Simulation summary

Compound & Space group & experiment & Method & Mean atomic volume [Å3/atom] \\
\hline
tetragonal RbIF & No. 139 & - & r2SCAN+rVV10 & 29.4 \\
trigonal NiRhBi$_2$ & No. 164 & - & r²SCAN & 20.2 \\
Ca2LaNbO6 & R3 & - & r²SCAN & 13.9 \\
hexagonal LaIr$_3$Al$_2$ & No. 191 & - & PBE & 17.8 \\
monoclinic LaAlN$_2$ & No. 14 & - & r2SCAN+rVV10 & 14.6 \\
monoclinic Pt$_2$AuGa & No. 10 & - & r²SCAN & 15.6 \\
orthorhombic Cu$_2$Zn & No. 71 & - & r²SCAN & 12.1 \\
tetragonal LuPd$_2$Ge$_2$ & No. 139 & - & r2SCAN+rVV10 & 17.5 \\
Ba2ScInO5 & Ima2 & - & r²SCAN & 16.5 \\
BaLaCu2O6 & P4/mmm & - & r²SCAN & 11.8 \\
RhGeP & Pmn21 & - & r²SCAN & 15.8 \\
tetragonal ZrSiTe (zirconium silicon telluride) & No. 129 & volume 21.58 Å³/atom (diffraction) & r2SCAN+D4 & 22.6 \\